Crystal, Space group, Method, Remark, Result, lab value
ordered SnSe₀.₅S₀.₅, "Pmn2₁, no. 31", DFT-r2SCAN, -, density-of-states mass of the electrons 0.40 mₑ; electron mass in the lightest direction 0.15 mₑ; electron mass in the heaviest direction 0.46 mₑ; electrons' distance to the next band at their edge 0.80 eV; density-of-states mass of the holes 1.16 mₑ; hole mass in the lightest direction 0.16 mₑ, -
RbBrCl₄, "C2/m, no. 12", DFT-HSE06, -, calculated band gap 3.56 eV, -
ZnAs₂ (zinc diarsenide), "I4₁22, no. 98", r²SCAN+rVV10, -, volume 21.1 Å³ per atom, ZnAs2 (P21/c): volume = 23.29 Å³/atom (diffraction)
Pd4PbSb2As, Imm2, r²SCAN+rVV10, -, density 9.99 g/cm³; energy above competing phases 10 meV/atom; cohesive energy 4.08 eV/atom; states at Fermi level 0.38 per eV per atom, -
ZnCl₂ (zinc chloride), "R3̄m, no. 166", DFT-HSE06, -, calculated least direct gap 5.97 eV, -
Cd₄Pt₂Sr, "P4₂/mnm, no. 136", DFT-r2SCAN, -, formation energy -0.53 eV per atom, -
Zn₄NaP₃, "P4/mmm, no. 123", r²SCAN+rVV10, without LO-TO splitting, highest zone-center phonon frequency 323 cm⁻¹, -
HgWO₄ (mercury tungstate), "C2/c, no. 15", DFT-r2SCAN, -, density 9.08 g/cm³; energy above competing phases -29 meV/atom; cohesive energy 5.00 eV/atom, density = 9.212 g/cm³ (monoclinic)
ordered K₁.₅Na₀.₅AuAs, "P2₁/m, no. 11", r²SCAN+rVV10, without LO-TO splitting, highest zone-center phonon frequency 227 cm⁻¹, -
CsSrI₃ (cesium strontium iodide), "Pnma, no. 62", DFT-r2SCAN, -, net magnetic moment 0.00 μB per atom, -
ordered Hf₀.₅Ti₀.₅Cl₂, "Pmn2₁, no. 31", r²SCAN+D4, -, formation energy -1.83 eV per atom, -
SiAsCl, "Pnnm, no. 58", DFT-HSE06, -, calculated band gap 3.01 eV, -
spinel Sc₂CdSe₄, -, DD-r²SCANH with spin-orbit coupling, -, excess of the least direct gap over the band gap by DD-r2SCANH 0.00 eV, -
La4AuO4I3, Amm2, DFT-HSE06, -, calculated band gap 3.21 eV, -
Ta2BCl2, P-3m1, "r²SCAN+rVV10, from the Fermi surface", -, mean plasma frequency 4.25 eV, -
chalcopyrite AgInSe2, I-42d, DFT-HSE06, -, calculated band gap 0.93 eV, "band gap = 1.24 eV (chalcopyrite, direct)"
GaMg₂BiTe₂, "P6₃/mmc, no. 194", rev-vdW-DF2, -, net magnetic moment 0.00 μB per atom, -
Ca₂NI, "P6₃/mmc, no. 194", DFT-r2SCAN, -, formation energy -1.38 eV per atom, -
wurtzite-stannite copper cadmium germanium sulfide, -, "r²SCAN, averaged at 300 K", -, mean hole mass 1.03 mₑ, -
PtNa₂Te₂, "Immm, no. 71", r²SCAN+rVV10, -, volume 26.9 Å³ per atom, -
P4O10, R3c, DFT-r2SCAN, without LO-TO splitting, highest zone-center phonon frequency 1442 cm⁻¹, -
Lu₂BO₃F₃, "R32, no. 155", DFT-HSE06, -, calculated least direct gap 7.82 eV; density 6.59 g/cm³, -
Ba2InTaO6, Fm-3m, r²SCAN+rVV10, -, density 7.80 g/cm³; energy above competing phases -78 meV/atom; cohesive energy 6.31 eV/atom, -
KSbF₆ (potassium hexafluoroantimonate), "Ia3̄, no. 206", r²SCAN+rVV10, -, formation energy -2.81 eV per atom, -
TaRb₃O₄, "Pnma, no. 62", r²SCAN+rVV10, -, formation energy -2.45 eV per atom, -
Ga₂K, "Imma, no. 74", DFT-PBE, -, net magnetic moment 0.00 μB per atom, -
calcium ferrite-type strontium indate, -, an optimally tuned hybrid (PBE-based), -, tuned share of exact exchange at short range 23.5 %; spread of the Wannier function that it's tuned on 1.24 Å², -
W₄Sr₇O₁₉, "C2, no. 5", DFT-r2SCAN, -, net magnetic moment 0.00 μB per atom, -
CsAsSe₂, "C2/m, no. 12", DFT-HSE06, -, calculated least direct gap 2.28 eV; density 3.13 g/cm³, -
Ni₂ZrYH₆, "Amm2, no. 38", DFT-r2SCAN, -, "highest vibration at Γ, without the longitudinal shift 1400 cm⁻¹; lowest optical vibration 124 cm⁻¹; frequency of H in step with its own copies 1090 cm⁻¹", -
CsHfF5, P4/mmm, DFT-r2SCAN, -, static dielectric constant 6.5, -
IF₇ (iodine heptafluoride), "Pmn2₁, no. 31", r²SCAN+rVV10, -, net magnetic moment 0.00 μB per atom, -